Computed values

rhombohedral SnAl2ZnO6 [R3] by rigid-ion Morse (force field) → V/N 9.7 Å³ per atom
cubic In2Ge2S7 [Fd-3m] by MACE-MPA-0 (machine-learned potential) → V/N 20.7 Å³ per atom
CoNiSi2 [P4mm] by r²SCAN → V/N 11.1 Å³ per atom
hexagonal In2O3 (indium oxide) [P63/mmc], at 4 gigapascals by mBEEF → V/N 13.2 Å³ per atom; vs lab value: In2O3 (R-3c) at ambient pressure: volume 12.61 Å³/atom (diffraction)
VNi [P4/nmm] by PBEsol → V/N 11.6 Å³ per atom
tetragonal BiCuOTe [P4/nmm], +0.75% uniaxial strain parallel to [100] by HSE06 → V/N 19.5 Å³ per atom
hexagonal Nb4B2SnTe [P-6m2], -2.4% uniaxial strain parallel to [11-20] by MACE-MPA-0 (machine-learned potential) → V/N 16.2 Å³ per atom
Pb2SnSeTe2 [C2] by optPBE-vdW → V/N 33.5 Å³ per atom
Ga7AlS8 [P3m1], +0.5% uniaxial strain along [11-20] by PET-MAD-S 1.6+D3(BJ) (machine-learned potential) → V/N 21.5 Å³ per atom
Y4Au3Li [P4/mmm], -1.2% biaxial strain in the (001) plane by HSE06 → V/N 23.4 Å³ per atom
trigonal TiN2O6F2 [P-3] by rVV10 → V/N 11.2 Å³ per atom
tetragonal ZnMoNb2 [P4/mmm], -2.25% uniaxial strain parallel to [110] by r²SCAN → V/N 16.3 Å³ per atom